Computed values

Calculations on cubic SrF2 (space group Fm-3m) with HSE06, of the electrons alone, at long wavelengths yield an optical anisotropy Δn of 0.000 and an optical refractive index of 1.446. In experiments on SrF2 (Fm-3m), the refractive index is 1.435 (at 750 nm).
With r2SCAN, of the electrons alone, at long wavelengths, we obtain for lithium tetrafluoroaluminate (space group Cccm, No. 66) an optical anisotropy Δn of 0.014 and an optical refractive index of 1.333.
Calculations on KNa2BAs2 (space group I4/mmm) with r2SCAN, of the electrons alone, at long wavelengths yield an optical anisotropy Δn of 0.618 and an optical refractive index of 2.141.
With r2SCAN, of the electrons alone, at long wavelengths, we obtain for IrGeP (space group Pmn2_1, No. 31) an optical anisotropy Δn of 0.695 and an optical refractive index of 4.426.
Calculations on potassium tetrafluoroaluminate (space group P4/mbm, No. 127) with r2SCAN, of the electrons alone, at long wavelengths yield an optical anisotropy Δn of 0.011 and an optical refractive index of 1.397.
Calculations on NaBeF3 (space group C2221) with r2SCAN, of the electrons alone, at long wavelengths yield an optical anisotropy Δn of 0.004 and an optical refractive index of 1.363.
With HSE06+D3, of the electrons alone, at long wavelengths, we obtain for SnKAs (space group R3m, No. 160) an optical anisotropy Δn of 0.746 and an optical refractive index of 2.910.
With PBE+U, of the electrons alone, at long wavelengths, we obtain for Cr2ZnSe4 (space group Fd-3m, No. 227) an optical anisotropy Δn of 0.000 and an optical refractive index of 3.425.
With r2SCAN, of the electrons alone, at long wavelengths, we obtain for barium triselenide (space group P-42_1m, No. 113) an optical anisotropy Δn of 0.054 and an optical refractive index of 2.695.
Calculations on tellurium dioxide (space group P2_12_12_1, No. 19) with r2SCAN, of the electrons alone yield an optical anisotropy Δn of 0.117 and an optical refractive index of 2.188. In the lab, TeO2 (P41212) shows a refractive index of 2.27 (at 633 nm). In the lab, TeO2 (tellurite, Pbca) shows a size of the birefringence of 0.35 (single crystal, at 671 nm).
Calculations on Rb2CuVS4 (space group Fddd) with r2SCAN, of the electrons alone yield an optical anisotropy Δn of 0.480 and an optical refractive index of 2.130.
Calculations on PbBi2Se4 (space group R-3m) with r2SCAN, of the electrons alone, at long wavelengths yield an optical anisotropy Δn of 0.660 and an optical refractive index of 4.006.
Calculations on HfCs2S3 (space group Cmcm, No. 63) with r2SCAN, of the electrons alone, at long wavelengths yield an optical anisotropy Δn of 0.272 and an optical refractive index of 2.010.
With r2SCAN, of the electrons alone, at long wavelengths, we obtain for BiAuRb2 (space group Cmcm, No. 63) an optical anisotropy Δn of 0.746 and an optical refractive index of 2.717.
Calculations on Mg7H12F2 (space group Cm) with HSE06, of the electrons alone, at long wavelengths yield an optical anisotropy Δn of 0.197 and an optical refractive index of 1.535.
Calculations on MgBaH2F2 (space group Cmc2_1, No. 36) with r2SCAN, of the electrons alone, at long wavelengths yield an optical anisotropy Δn of 0.085 and an optical refractive index of 1.740.
Calculations on strontium chlorophosphate (space group P6_3/m, No. 176) with r2SCAN, of the electrons alone, at long wavelengths yield an optical anisotropy Δn of 0.004 and an optical refractive index of 1.689. As measured, it has a refractive index of 1.664 (hexagonal, at 589 nm, along c).
With r2SCAN, of the electrons alone, at long wavelengths, we obtain for PbLiCl3 (space group R3c, No. 161) an optical anisotropy Δn of 0.037 and an optical refractive index of 1.951.
With r2SCAN, of the electrons alone, at long wavelengths, we obtain for Nb3Na2RbO9 (space group P6mm, No. 183) an optical anisotropy Δn of 0.220 and an optical refractive index of 2.082.
With r2SCAN, of the electrons alone, at long wavelengths, we obtain for SrB6O10 (space group Cm) an optical anisotropy Δn of 0.105 and an optical refractive index of 1.443.
With r2SCAN, of the electrons alone, at long wavelengths, we obtain for BiBF6 (space group P1, No. 1) an optical anisotropy Δn of 0.106 and an optical refractive index of 1.600.
Calculations on Ho5O7Cl (space group R-3m, No. 166) with r2SCAN, of the electrons alone, at long wavelengths yield an optical anisotropy Δn of 0.069 and an optical refractive index of 1.977.
With r2SCAN, of the electrons alone, at long wavelengths, we obtain for 2H-molybdenum disulfide an optical anisotropy Δn of 1.464 and an optical refractive index of 3.419. Experimentally, MoS2 (P63/mmc) has a size of the birefringence of 1.34 (layered, uniaxial, at 1550 nm, optically negative, spectroscopic ellipsometry) and a refractive index of 4.7 (molybdenite, at 589.3 nm).
Calculations on CdBa2As2 (space group Cmc2_1, No. 36) with r2SCAN, of the electrons alone, at long wavelengths yield an optical anisotropy Δn of 0.058 and an optical refractive index of 3.070.